Calculated properties

Compound, Symmetry, System, Functional, Remark, Result, expt.
Cs2PbO3, Cmc21, "Sn substituting for Pb, 1 in 6", vdW-DF2, -, theoretical widest DOS gap near the Fermi level EF 1.689 eV; theoretical E_LUMO − E_HOMO 1.689 eV, -
trigonal Ge3Si2C, P3m1, "Al at the Ge position (site 2 of 3), 8.33% Al substitution", PBE, -, average DOS within approximately ±0.4 eV of the Fermi level 0.131 states/eV per atom, -
rhombohedral ZrSSe, R3m, "two-dimensional structure, 3-layer stack", PBE+D3(BJ), doubtful, E_vac − E_VBM 6.30 eV, -
monoclinic K2H4PN, Pm, -, PBEsol, -, me* 0.42 mₑ, -
InGa2AlAs4, R3m, "(11-20) surface, 10.3 Å film", PBE, -, average nearest-neighbor distance 2.496 angstrom; slab thickness d between the centres of the outermost atoms 9.266 angstrom; shortest interatomic distance d_min 2.445 angstrom, -
tetragonal CoNi2S4, I41/amd, "neutral Ni-on-Co antisite defect, supercell of 28 atoms", PBE, -, mean outward relaxation of the nearest neighbours around the defect 0.047 angstrom; largest displacement of a host atom 0.048 angstrom, -
InGa3As3Sb, Cm, -, PBEsol, -, average nearest-neighbor distance around Ga (CN = 4) 2.522 angstrom, -
cubic Li2Pt3B, P4332, "(001)-oriented surface, film thickness 10.1 Å", LDA, doubtful: it includes the strain energy of another functional's geometry, surface energy per unit area 1.78 J m⁻², -
monoclinic Zr4CN3, C2/m, "(010)-oriented surface, film thickness 6.4 Å", PBE, doubtful: it includes the strain energy of another functional's geometry, surface energy per unit area 2.62 J m⁻², -
Ag3W, Fm-3m, -, PBEsol, -, ΔEf 0.83 eV per atom, -
cubic NaAg2, Fd-3m, "neutral vacant Na site, Ag-rich limit, 24-atom supercell", PBE+D3(BJ), doubtful: it includes the strain energy of another functional's geometry, formation enthalpy 1.50 eV, -
Ge2ZrTiO8, I-4, -, PBEsol, -, atomic volume 9.9 A^3/atom, -
orthorhombic BAlIn2Sb2As2, Amm2, -, r²SCAN, -, atomic volume 25.9 A^3/atom, -
rhombohedral Co3NiPd4, R-3m, -, PBEsol, -, total magnetic moment per atom 0.96 Bohr magnetons per atom, -
zircon-type hafnium silicate, -, "(110)-oriented surface, film thickness 7.0 Å", PBEsol, -, EA 3.56 eV, -
rhombohedral cadmium germanium phosphide, R3m, "(11-20)-oriented surface, film thickness 8.0 Å", LDA, -, EA 4.84 eV, "CdGeP2 (chalcopyrite, I-42d): electron affinity = 3.98 eV"
monoclinic Li4Mg2SiGeO8, Pm, -, PBEsol, -, average nearest-neighbor distance around Mg (CN = 4) 1.979 angstrom, -
Zr4NbC3N2, Imm2, -, PET-MAD-S 1.6 (machine-learned potential), -, bulk modulus K 236 GPa, -
SiO2, P1, -, MACE-MPA-0 (machine-learned potential), -, ΔEf -2.94 eV per atom, "SiO2 (low-temperature quartz, P3121): formation enthalpy = -911.5 kJ/mol, or -3.149 eV/atom (298 K)"
monoclinic YSc2AlN4, C2/m, "(010)-oriented surface, film thickness 4.8 Å", PBE, -, average nearest-neighbor distance 2.026 angstrom; slab thickness d between the centres of the outermost atoms 3.212 angstrom; shortest interatomic distance d_min 1.847 angstrom, -
hexagonal sodium phosphide, P63/mmc, "(0001)-oriented surface, film thickness 17.5 Å", PBEsol, -, E_vac − E_VBM 2.67 eV, -
cubic AlAg3, Pm-3m, -, PBEsol, -, atomic volume 16.2 A^3/atom, -
SnZnTe2, R3m, "Hg substituting for Zn, 1 in 7", PBE+D3(BJ), -, substitution energy 0.58 eV, -
monoclinic lithium carbonate, -, "(001)-oriented surface, film thickness 5.6 Å", PBE0@PBE, -, theoretical band gap 7.44 eV, "bulk Li2CO3 (C2/c): optical gap = 7.5 eV (roughly, between 7.1 and 7.6 eV by the onset's assumed shape, at 295 K, by reflection electron energy loss spectroscopy)"
bcc tungsten, -, "(111)-oriented surface, film thickness 7.3 Å", WC, -, electron work function 4.36 eV, work function = 4.47 eV ((111) face)
rhombohedral zinc metagermanate, R32, -, rigid-ion Morse (force field), -, atomic volume 9.6 A^3/atom, -
trigonal MgZnSe2, P3m1, "(11-20)-oriented surface, film thickness 6.1 Å", PBEsol, -, EA 3.48 eV, -
orthorhombic SnGeSi4, Imm2, "(010)-oriented surface, film thickness: 6.1 Å, termination: H", PBE, -, excess energy per unit surface area vs. the bulk and free H2 molecules 0.189 J m⁻², -
rhombohedral MgAl, R-3m, "(10-10)-oriented surface, film thickness 3.5 Å", PBEsol, -, electron work function 3.83 eV, -
rhombohedral MgBi2TiO6, R3, "neutral Ti-on-Bi antisite defect (site 2 of 2), supercell of 30 atoms", LDA, -, mean outward relaxation of the nearest neighbours around the defect -0.275 angstrom; largest displacement of a host atom 0.478 angstrom, -
TaNbAsP, Imm2, "(100) surface, 8.4 Å film", PBEsol, -, average nearest-neighbor distance 2.481 angstrom; slab thickness d between the centres of the outermost atoms 6.997 angstrom; shortest interatomic distance d_min 2.348 angstrom, -
CuPt-ordered Ga2PAs, -, "(11-20)-oriented surface, film thickness 6.0 Å", PBE, -, surface energy per unit area 0.67 J m⁻², -